We ran SCAN on AgZnF3 (space group Pm-3m) and found that its mean atomic volume is 12.5 Å^3/atom. Experiment gives it a volume of 11.77 Å³/atom (diffraction).